compound  symmetry  case  expt.  functional  remark  result
BaNiSnGe2  I4mm  -  -  r2SCAN  -  volume 22.1 Å³/atom
Sc2Pd2Sn  R-3m  neutral antisite scandium on the palladium sublattice (Sc_Pd), 35-atom supercell, referenced to the pure elements  -  r2SCAN  -  defect formation energy 1.75 eV
Yb5Cu2Cd  I4/mcm  neutral antisite cadmium on the ytterbium sublattice (Cd_Yb) (14-fold site), calculated in a cell of 32 atoms  -  PBEsol  doubtful: the average over energy may be far from the value at the Fermi level itself, and can even change the other way  density of states within about 0.4 eV of the Fermi level 5.614 states/eV per atom
K2HfH6  P-62m  (10-10) surface, 5.4 Å film  -  WC  -  ionization energy 3.76 eV
In2AlN3  P-3m1  (11-20) surface, 9.4 Å film  -  HISS  -  ionization energy 5.16 eV
Sn6S2SeTe3  C2/m  phosphorus substitutional on tellurium (P_Te) (site 2 of 2), 1 in every 9 substituted  -  PBEsol  -  substitution energy 0.65 eV
In2MnZr2Se6  C2/m  (110) surface, 10.9 Å film  -  r2SCAN  -  ionization energy 5.13 eV
LaY5As6  C2/m  (010)-oriented surface, 6.2 Å slab  -  PBEsol  -  surface energy 1.55 J/m2
PtAg  P4/nmm  (110) surface, 7.9 Å film  -  CHGNet 0.3.0 (machine-learned potential)  -  surface energy 0.80 J/m2
W2TiSi2C5  R3m  neutral Si vacancy (site 2 of 2), 40-atom cell, from the pure elements  -  r2SCAN+D3(BJ)-ATM  -  defect formation energy 3.75 eV
ZrRh3Zn2  P-3m1  (10-10)-oriented surface, 11.3 Å slab  -  r2SCAN  -  density of states within about 0.2 eV of the Fermi level 0.417 states/eV per atom
Cu2Sb-type MnAlGe  P4/nmm  zinc substitutional on germanium (Zn_Ge), 1 in every 8 substituted  -  PBEsol  -  density of states within about 0.4 eV of the Fermi level 0.438 states/eV per atom; spin polarisation near the Fermi level -21.83 %; net spin moment of the cell 15.02 μB; largest spin moment on one atom 1.964 μB
Mn2NbGe  Ama2  -  -  PBEsol  -  mean distance from Nb to its 14 nearest neighbours 2.733 Å
TiNbAu  P4/nmm  (100)-oriented surface, 8.3 Å slab  -  rMS-RPBEl  -  work function 3.60 eV
Ca2Rh3Ni  R-3m  platinum substitutional on nickel (Pt_Ni), 1 in every 4 substituted  -  HSEsol  -  density of states within about 0.4 eV of the Fermi level 0.536 states/eV per atom
alpha-Zn3V2O8  -  bromine substitutional on oxygen (Br_O) (4-fold site), 1 in every 16 substituted  -  LDA  -  net spin moment of the cell 1 μB; largest spin moment on one atom 0.910 μB
Zn2Si  Fm-3m  -  -  AM05  -  density of states within about 0.4 eV of the Fermi level 0.266 states/eV per atom
LaLuO3  C2/m  -  -  r2SCAN+D4  -  volume 14.6 Å³/atom
ZrTi4Ir  C2/m  (010)-oriented surface, 9.0 Å slab  -  SG4  -  work function 4.09 eV
RhNiCu2  R-3m  -  -  PET-OMat-S (machine-learned potential)  -  bulk modulus 178 GPa
Ni2CuAl3  P4/mmm  manganese substitutional on copper (Mn_Cu), 1 in every 4 substituted  -  PBEsol  -  density of states within about 0.4 eV of the Fermi level 0.419 states/eV per atom; spin polarisation near the Fermi level -3.01 %; largest spin moment on one atom 1.443 μB
Nb2AuC  R-3m  neutral niobium interstitial (Nb_i), 28-atom supercell, referenced to the pure elements  -  SCAN+rVV10  doubtful: it includes the strain energy of another functional's geometry  defect formation energy 1.55 eV
Ba6NiCu  P-31c  -  -  r2SCAN  -  energy of formation 0.04 eV/atom
stannite Cu2ZnGeS4  I-42m  Nb substituting for Zn, 1 in 5  -  PBEsol  -  substitution energy 1.23 eV
CsFe2S3  C2/m  neutral sulfur vacancy (V_S) (6-fold site), calculated in a cell of 24 atoms  -  PBEsol  -  mean outward shift of the defect site's first shell of neighbours 0.160 Å; largest shift of a host atom 0.208 Å
GaAlTe3  Cc  -  -  PET-OMat-S (machine-learned potential)  -  volume 33.1 Å³/atom
CdGa2O4  P-42m  Ge substituting for Ga, 1 in 8  -  r2SCAN  doubtful  substitution energy 1.32 eV
YbFe4Ge2  P42/mnm  (100) surface, 7.1 Å film  -  PBEsol  -  net moment 0.78 μB/atom
RuBiO4  Cmcm  -  -  PBEsol  doubtful  energy of formation -1.16 eV/atom
scheelite-type LuVO4  I41/a  -  LuVO4 (I41/amd): optical gap 3.76 eV (at an unstated temperature, by optical absorption, on a single crystal)  HSE06  -  computed band gap 4.33 eV
LaPtAuGa2  P4/nmm  (110)-oriented surface, 4.4 Å slab  -  HSE06  doubtful: it includes the strain energy of another functional's geometry  surface energy 1.08 J/m2
Ti2Ni3Si4  P-3m1  (11-20)-oriented surface, 7.6 Å slab  -  PET-OMat-S (machine-learned potential)  -  surface energy 1.64 J/m2